{"formula": "rutile germanium(IV) oxide", "sg": "P42/mnm, #136", "case": "+2.4% (001) biaxial strain", "xc": "GW (G0W0 from PBE)", "calculated band-gap energy [eV]": 2.86, "measured": "unstrained GeO2 (rutile, P42/mnm): band gap 4.68 eV (10 K, optical absorption)"}
{"formula": "chalcopyrite magnesium silicon diphosphide", "case": "+3% (001) biaxial strain", "xc": "GW (G0W0 from PBE)", "calculated band-gap energy [eV]": 1.78, "measured": "unstrained MgSiP2 (chalcopyrite, I-42d): band gap 2.03 eV (298 K, pseudodirect, E perpendicular to c, photoconductivity)"}
{"formula": "ordered ZnS0.25Se0.75", "sg": "P-6m2, #187", "xc": "HSE06", "calculated band-gap energy [eV]": 1.69}
{"formula": "ordered W0.5Mo0.5S2", "sg": "P-6m2, #187", "xc": "GW (G0W0 from LDA)", "calculated band-gap energy [eV]": 1.28, "measured": "W0.5Mo0.5S2 (alloy, P63/mmc): band gap 1.4 eV (photoluminescence at ambient conditions)"}
{"formula": "HfPtSe4", "sg": "C2/m, #12", "case": "+1% (100) biaxial strain", "xc": "rev-vdW-DF2", "calculated band-gap energy [eV]": 0.00}
{"formula": "Tl2BiSbSe4", "sg": "C2/m, #12", "case": "+2% (010) biaxial strain", "xc": "HSEsol", "remark": "doubtful: the gap is so narrow that the bands may be crossed or inverted", "calculated band-gap energy [eV]": 0.04}
{"formula": "ordered Sc0.6In0.4N", "sg": "I4/mmm, #139", "xc": "HSE06", "calculated band-gap energy [eV]": 1.38}
{"formula": "cubic perovskite PbSnO3", "sg": "Pm-3m", "xc": "GW (G0W0 from PBEsol)", "calculated band-gap energy [eV]": 2.17, "measured": "PbSnO3 (Fd-3m): band gap 2.8 eV (powder, UV-vis diffuse reflectance)"}
{"formula": "Ta2O5 (ditantalum pentoxide)", "sg": "Cmmm, #65", "case": "+3% uniaxial deformation along [100], cell otherwise fixed", "xc": "HSE06@PBE", "calculated band-gap energy [eV]": 3.84, "measured": "unstrained Ta2O5 (phase not stated): band gap 3.85 eV (crystalline)"}
{"formula": "half-Heusler HfPtGe", "xc": "GLLB-SC", "calculated band-gap energy [eV]": 1.44}
{"formula": "NiSi2 (nickel disilicide)", "sg": "Fm-3m, #225", "case": "uniaxial [001] strain of -3%", "xc": "revPBE", "calculated band-gap energy [eV]": 0.00}
{"formula": "PbZrS3", "sg": "P4mm, #99", "xc": "SCAN", "calculated band-gap energy [eV]": 1.53}
{"formula": "WMoO6", "sg": "Pm", "case": "+2% biaxial strain in the (001) plane", "xc": "GW (G0W0 from PBE)", "calculated band-gap energy [eV]": 3.11}
{"formula": "Ca2BiTaO6", "sg": "P4/mmm", "case": "at 12 GPa", "xc": "PBEsol", "calculated band-gap energy [eV]": 0.00}
{"formula": "Ni3Sn2Bi2", "sg": "C2/m, #12", "case": "-2% (010) biaxial strain", "xc": "LDA", "calculated band-gap energy [eV]": 0.00}
{"formula": "InGa3O6", "sg": "R3", "xc": "PBEsol", "calculated band-gap energy [eV]": 2.10, "measured": "In0.5Ga1.5O3 (alloy, monoclinic beta-Ga2O3 type (dominant), C2/m): band gap 4.55 eV (film)"}